SrZr7Ta8C16 (#2) by r2SCAN -> cell volume per atom 12 Å³/atom
Sc3GeC (#221) by r2SCAN -> cell volume per atom 17 Å³/atom
MgNiIn (#194) by r2SCAN -> cell volume per atom 17 Å³/atom
AgIn3P2Te2 (#115) by r2SCAN+rVV10 -> cell volume per atom 29 Å³/atom
CdIn2Te4 (#166), spin-restricted by r2SCAN+rVV10 -> cell volume per atom 30 Å³/atom [expt.: CdIn2Te4 (I-4): volume = 34.10 Å³/atom (diffraction)]
K3Mg2F7 (#139) by r2SCAN -> cell volume per atom 14 Å³/atom
CuGa5O8 (#216) by r2SCANh -> cell volume per atom 10 Å³/atom
UFeRh2 (#123) by r2SCAN -> cell volume per atom 16 Å³/atom
TiPo (#194) by r2SCAN -> cell volume per atom 26 Å³/atom [expt.: volume = 22.66 Å³/atom (diffraction)]
TiNb2C2 (#70) by r2SCAN -> cell volume per atom 13 Å³/atom
Co3CuGa4 (#47) by r2SCAN -> cell volume per atom 12 Å³/atom
NbNi2B2 (#59) by r2SCAN -> cell volume per atom 10 Å³/atom
Ba3Ag4Sn4 (#71) by r2SCAN+rVV10 -> cell volume per atom 28 Å³/atom
normal spinel MgAl2O4 by r2SCAN+U -> cell volume per atom 9 Å³/atom [expt.: volume = 9.42 Å³/atom (diffraction)]
Sr7Mn4GeSb4O24 (#1) by r2SCAN -> cell volume per atom 13 Å³/atom
HgZnO2 (C2/c) by r2SCAN -> cell volume per atom 14 Å³/atom